DFT results

Mn3Co4Al (I4/mmm), (112) surface
functional: r2SCAN
surface formation energy: 2.32 J/m²

tetragonal Ruddlesden-Popper Sr3Hf2O7 (I4/mmm)
functional: r2SCAN
magnetic moment: 0.00 μB per atom

N2 Sr3 (P3̄m1)
functional: r2SCAN
magnetic moment: 0.00 μB per atom

As1 In1 Se3 (Cmc2₁)
functional: rev-vdW-DF2
formation energy from the elements: -0.31 eV per atom

NaLiFe2Sn4O12 (C2)
functional: r2SCAN+U
calculated Eg: 2.38 eV

Si5O(PO4)6 (R-3)
functional: HSE06
calculated direct gap Eg^dir: 7.89 eV

Fe1 Si2 (Cmce)
functional: HSEsol
volume per atom: 11.8 Å3/atom
experiment: volume = 12.54 Å³/atom (diffraction)

Co3 Ni2 Y1 (P6/mmm)
functional: r2SCAN
incompressibility: 137 GPa